First-principles data

[BEEF-vdW] delafossite CoPdO2 in R-3m: elastic constant C33 = 469 GPa, elastic constant C44 = 54.2 GPa, elastic constant C66 = 91.4 GPa
[vdW-DF2] B2 AlCo in Pm-3m: ΔE_f = -0.59 eV per atom; vs measured: formation enthalpy = -108 kJ/mol
[revPBE] hexagonal Fe12BaO19 in P6_3/mmc: magnetic moment = 0.62 μB per atom; vs measured: saturation moment per atom = 0.625 μB (M-type hexaferrite, low temperature)
[HSE06+D3] β-BeI2: mean atomic volume = 31.0 Å³ per atom; vs measured: volume = 33.01 Å³/atom (diffraction)